Within SevenNet-0 (machine-learned potential), Ga2AlNP2 (Imm2, #44) (at 5 GPa) is found to have a lowest q = 0 optical phonon frequency ν_opt (minus sign if imaginary) of 92.44 1/cm.

β-Si3N4 (P6_3/m, #176) was studied in GLLB-SC, where its effective mass of electrons equals 0.41 m_0. In experiments on Si3N4 (amorphous), the electron mass is 0.5 m_e (film, approximate value).

ScAgBr4 (P2/m, #10) was studied in PBE+D3(BJ), where its mean distance d_avg of the 3 nearest atoms from the Br site equals 2.765 Å.

Within GGA-PBEsol, GaAlAsSb (Pmm2, #25) is found to have a Debye temperature (elastic) of 301.2 K.

Bi2RuAlO6 (P4/mmm, #123) was studied in GGA-PBE, where its formation energy equals -1.35 eV per atom.

Within WC, YZn5 (P6/mmm) is found to have a V/N of 16.1 Å^3/atom. Experimentally, it has a volume of 17.00 Å³/atom (diffraction).

Within GGA-PBEsol, Pt2GaBi (Pmmn, #59) is found to have a formation energy of -0.42 eV per atom.

SnGe13 (Cm, #8) (-1% biaxial strain in the (010) plane) was studied in GGA-PBE, where its calculated band gap equals 0.00 eV.

Within GGA-PBEsol, Mn3Co2Al3 (P-6m2, #187) (on the lattice of Mn3Ir2Al3) is found to have a magnetic moment per atom of 1.47 μB/atom.

Within EAM (force field), 2H-Ag (-1% uniaxial strain along [0001]) is found to have a lowest q = 0 optical phonon frequency ν_opt (minus sign if imaginary) of 67.51 1/cm.

Rb2PtGe2 (P-3m1, #164) was studied in PET-OMat-S (machine-learned potential), where its V/N equals 43.4 Å^3/atom.

Ge3SiO8 (P2, #3) was studied in rigid-ion Morse (force field), where its V/N equals 9.1 Å^3/atom.